First-principles data

SiTi3Se8 (space group #115), at 1 GPa; DFT (r2SCAN); density of states N(E) averaged over approximately EF ± 0.4 eV 0.251 states/eV per atom
PbGeO2 (space group #99); DFT (LDA); volume 15 Å³/atom
cubic CdF2; DFT (PBEsol); volume 13 Å³/atom [observed: volume 13.03 Å³/atom (diffraction)]
Li8VO6 (space group #148), +0.75% biaxial strain in the (0001) plane; DFT (PBE); magnetic moment per atom 0.1 μ_B/atom
Fe2PtNi (space group #47), +2% biaxial strain in the (001) plane; DFT (LDA); magnetic moment per atom 1.6 μ_B/atom
BaSrHfZrO6 (space group #84), on the lattice of BaSrZrTiO6; DFT (PBEsol); avg. NN distance rNN 2.147 Å; average nearest-neighbor distance at the 6-coordinate Hf site 2.038 Å
Ti2N2O (space group Cmc21); MACE-MPA-0 (machine-learned potential); lowest q = 0 optical phonon frequency ν_opt (minus sign if imaginary) 79.72 cm^-1
CdAlS2Cl (space group #10); DFT (LDA); mh* (harmonic average over directions) 0.777 m_0
PbSrZr2O6 (space group #123); MACE-MPA-0 (machine-learned potential); relative energy E_rel (reference: Amm2 structure) 28.09 meV atom⁻¹
TaTi2SnSe8 (space group #10), at 4 GPa; DFT (PBE) (remark: doubtful); density of states N(E) averaged over approximately EF ± 0.4 eV 0.351 states/eV per atom
hexagonal WO3 (space group P6/mmm); DFT (r2SCAN); volume 15 Å³/atom [observed: volume 14.99 Å³/atom (diffraction)]
rhombohedral WS2; LDA (VWN); calculated band gap Eg 0.8 eV [observed: optical gap 2.07 eV (3R)]
H2GeMoO6 (space group #148), on the lattice of H2SnMoO6; DFT (r2SCAN); calculated band gap Eg 1.6 eV
CoPdCu (space group #164), +1.5% biaxial strain in the (0001) plane; DFT (PBE); magnetic moment per atom 0.6 μ_B/atom
RuAg3 (space group #65); PET-OMat-S (machine-learned potential); lowest q = 0 optical phonon frequency ν_opt (minus sign if imaginary) -58.96 cm^-1
cubic BaSnO3 (space group Pm-3m), +1.5% uniaxial strain along [110]; hybrid DFT (HSE06); calculated band gap Eg 2.4 eV [observed: unstrained BaSnO3 (perovskite, Pm-3m): band gap 3.1 eV]
zinc-blende ZnO, +1.6% uniaxial strain along [111]; GW (G₀W₀@PBE); calculated band gap Eg 1.6 eV [observed: unstrained ZnO (zinc blende, F-43m): band gap 3.27 eV]
Sr2SbF (space group P4/mmm); DFT (PBEsol); volume 29 Å³/atom
Sr2YInTe5 (space group #36); PET-OMAD-S (machine-learned potential); B0 33 GPa
TiSiO4 (space group #216), on the lattice of ZrSiO4; DFT (PBEsol); avg. NN distance rNN 1.723 Å; average nearest-neighbor distance at the 4-coordinate Ti site 1.879 Å
SnSi3O8 (space group #5), at 9 GPa; HSE06@PBE; calculated minimum direct energy gap 5.148 eV
rock-salt CdS; PBE+D3+SOC; calculated band gap Eg 0.2 eV [observed: CdS (phase not stated): band gap 2.5 eV (macroscopic crystal)]
ScInAl2O6 (space group #146), -3% uniaxial strain along [0001]; SevenNet-0 (machine-learned potential); volume 10 Å³/atom
LiS2O2Cl (space group Imm2); PBE+D3(BJ); volume 21 Å³/atom